Simulation summary

evGW0@PBEsol predicts that Al2 Ba1 Se6 Si1 (P1) has a calculated band gap of 3.6 eV.
TPSS gives ordered In0.5Al0.5Sb (R3m) a calculated band gap of 0.5 eV.
HSE gives CsBeBrCl2 (Cc) (+2.4% uniaxial strain along [100]) a calculated band gap of 6.3 eV.
DFT-LDA gives Fe2 Nb2 Pd1 Ti1 (I4mm) a calculated band gap of 0.0 eV.
r²SCAN+D3(BJ) predicts that Li2HgCl3I (P1) has a calculated band gap of 2.8 eV.
HISS gives FeGa3 (P42/mnm) (on the lattice of OsGa3) a calculated band gap of 0.8 eV.
HSE gives Ag1 Cu1 Ga2 O4 (P-6m2) (at 1.5 GPa) a calculated band gap of 1.7 eV.
HSE predicts that ZnHfO3 (R3c) (+1.5% uniaxial strain along [1-100]) has a calculated band gap of 5.3 eV.
AM05 gives At2 Cl2 Cs2 Pb1 (I4/mmm) (at 3 GPa) a calculated band gap of 2.1 eV.
revM06 gives Ca1 Mg2 Sb2 (P-3m1) a calculated band gap of 2.6 eV.
HSE predicts that Ni1 Ti1 V1 (I4mm) (constrained to the TiNbNi lattice) has a calculated band gap of 0.0 eV.
HSE gives monoclinic silver(I) carbonate ([001]–[010] shear strain: +0.75%) a calculated band gap of 2.1 eV. As measured, Ag2CO3 (P21/m) has an optical gap of 2.36 eV (from a Tauc plot for an indirect gap, at an unstated temperature, by diffuse reflectance, on a powder).
r²SCAN-L gives Ag2 Pd2 Sc1 (C2/m) a calculated band gap of 0.0 eV.
HSE predicts that Ga3 Ge2 Mg3 Pt1 (P-62m) has a calculated band gap of 0.0 eV.
sX-LDA gives Li2 Na1 S1 Se3 Ta1 (Cm) a calculated band gap of 3.1 eV.
r²SCAN gives Al1 Ta8 (I4/mmm) (-1% (001) biaxial strain) a calculated band gap of 0.0 eV.
r²SCAN predicts that Al2 S1 Se2 (Cc) (-1% (010) biaxial strain) has a calculated band gap of 3.3 eV.
DD-PBE0 predicts that Na1 S5 Tl1 (Cm) has a calculated band gap of 2.6 eV.
rSCAN predicts that VMnIn2 (F-43m) has a calculated band gap of 0.0 eV.
r²SCAN predicts that MgNaAgSnS4 (I-4) (+2.4% uniaxial strain along [001], other dimensions held) has a calculated band gap of 1.8 eV.
HISS predicts that As1 B2 P1 (I-42d) (uniaxial [110] strain of -1.5%) has a calculated band gap of 2.1 eV.
HSE06+D3 predicts that krypton (Pm-3n) (at 3 GPa) has a calculated band gap of 8.5 eV. In the lab, Kr (solid, Fm-3m) at ambient pressure shows a band gap of 11.61 eV.
HSE gives ordered In0.8Al0.2P0.6Sb0.4 (Imm2) (constrained to the In4AlAs3Sb2 lattice) a calculated band gap of 0.4 eV.
RS-DDH gives Ag1 Se2 Y1 (P2/m) a calculated band gap of 2.5 eV.